Li4Ba3Ti2N6 (space group C2/m) by a learned potential, on a structure that the potential relaxed and DFT didn't → volume of the MLFF-optimized structure without DFT optimization 14.66 Å^3/atom, E$_f$ (MLIP energy and geometry, not DFT-relaxed) -1.000 eV per atom, machine-learned force field energy above the hull of competing phases (MLFF-optimised geometry, not optimised by DFT) 21 meV per atom
Ni$_{15}$Ho$_{24}$B$_5$ (space group P3) by a learned potential, on a structure that the potential relaxed and DFT didn't → volume of the MLFF-optimized structure without DFT optimization 19.69 Å^3/atom, E$_f$ (MLIP energy and geometry, not DFT-relaxed) -0.334 eV per atom, machine-learned force field energy above the hull of competing phases (MLFF-optimised geometry, not optimised by DFT) 91 meV per atom
Li9Ge2 (space group Amm2) by a learned potential, on a structure that the potential relaxed and DFT didn't → volume of the MLFF-optimized structure without DFT optimization 16.49 Å^3/atom, E$_f$ (MLIP energy and geometry, not DFT-relaxed) -0.274 eV per atom, machine-learned force field energy above the hull of competing phases (MLFF-optimised geometry, not optimised by DFT) 32 meV per atom
Mo$_2$Cs$_3$S$_5$ (space group P3m1) by a learned potential, on a structure that the potential relaxed and DFT didn't → volume of the MLFF-optimized structure without DFT optimization 33.59 Å^3/atom, E$_f$ (MLIP energy and geometry, not DFT-relaxed) -0.968 eV per atom, machine-learned force field energy above the hull of competing phases (MLFF-optimised geometry, not optimised by DFT) 126 meV per atom
Mn$_2$CuKCl$_6$ (space group R32) by a learned potential, on a structure that the potential relaxed and DFT didn't → volume of the MLFF-optimized structure without DFT optimization 22.58 Å^3/atom, E$_f$ (MLIP energy and geometry, not DFT-relaxed) -1.556 eV per atom, machine-learned force field energy above the hull of competing phases (MLFF-optimised geometry, not optimised by DFT) 73 meV per atom
Y3CNCl2 (space group P2/m) by a learned potential, on a structure that the potential relaxed and DFT didn't → volume of the MLFF-optimized structure without DFT optimization 19.38 Å^3/atom, E$_f$ (MLIP energy and geometry, not DFT-relaxed) -1.830 eV per atom, machine-learned force field energy above the hull of competing phases (MLFF-optimised geometry, not optimised by DFT) 39 meV per atom
Sn$_2$Co$_4$VY (space group I4$_1$/amd) by a learned potential, on a structure that the potential relaxed and DFT didn't → volume of the MLFF-optimized structure without DFT optimization 14.89 Å^3/atom, E$_f$ (MLIP energy and geometry, not DFT-relaxed) -0.242 eV per atom, machine-learned force field energy above the hull of competing phases (MLFF-optimised geometry, not optimised by DFT) 92 meV per atom
Li4CrN3 (space group C2/m) by a learned potential, on a structure that the potential relaxed and DFT didn't → volume of the MLFF-optimized structure without DFT optimization 9.90 Å^3/atom, E$_f$ (MLIP energy and geometry, not DFT-relaxed) -0.639 eV per atom, machine-learned force field energy above the hull of competing phases (MLFF-optimised geometry, not optimised by DFT) 33 meV per atom
LiRbO (space group R$\bar{3}$m) by a learned potential, on a structure that the potential relaxed and DFT didn't → volume of the MLFF-optimized structure without DFT optimization 17.37 Å^3/atom, E$_f$ (MLIP energy and geometry, not DFT-relaxed) -1.409 eV per atom, machine-learned force field energy above the hull of competing phases (MLFF-optimised geometry, not optimised by DFT) 193 meV per atom [measured: LiRbO (Pnma): volume = 17.11 Å³/atom (diffraction)]
Zr$_3$Ba$_2$F$_{16}$ (space group P$\bar{1}$) by a learned potential, on a structure that the potential relaxed and DFT didn't → volume of the MLFF-optimized structure without DFT optimization 19.72 Å^3/atom, E$_f$ (MLIP energy and geometry, not DFT-relaxed) -4.022 eV per atom, machine-learned force field energy above the hull of competing phases (MLFF-optimised geometry, not optimised by DFT) 74 meV per atom
Ni$_3$Mg$_2$P$_4$ (space group P$\bar{6}$2m) by a learned potential, on a structure that the potential relaxed and DFT didn't → volume of the MLFF-optimized structure without DFT optimization 15.72 Å^3/atom, E$_f$ (MLIP energy and geometry, not DFT-relaxed) -0.261 eV per atom, machine-learned force field energy above the hull of competing phases (MLFF-optimised geometry, not optimised by DFT) 354 meV per atom
RhMn$_2$Ge$_2$ (space group Pmma) by a learned potential, on a structure that the potential relaxed and DFT didn't → volume of the MLFF-optimized structure without DFT optimization 15.05 Å^3/atom, E$_f$ (MLIP energy and geometry, not DFT-relaxed) -0.263 eV per atom, machine-learned force field energy above the hull of competing phases (MLFF-optimised geometry, not optimised by DFT) 90 meV per atom
HgY$_2$ (space group I4/mmm) by a learned potential, on a structure that the potential relaxed and DFT didn't → volume of the MLFF-optimized structure without DFT optimization 27.55 Å^3/atom, E$_f$ (MLIP energy and geometry, not DFT-relaxed) -0.412 eV per atom, machine-learned force field energy above the hull of competing phases (MLFF-optimised geometry, not optimised by DFT) 102 meV per atom
Li$_8$Sb$_2$O$_9$ (space group P$\bar{1}$) by a learned potential, on a structure that the potential relaxed and DFT didn't → volume of the MLFF-optimized structure without DFT optimization 9.60 Å^3/atom, E$_f$ (MLIP energy and geometry, not DFT-relaxed) -2.041 eV per atom, machine-learned force field energy above the hull of competing phases (MLFF-optimised geometry, not optimised by DFT) 93 meV per atom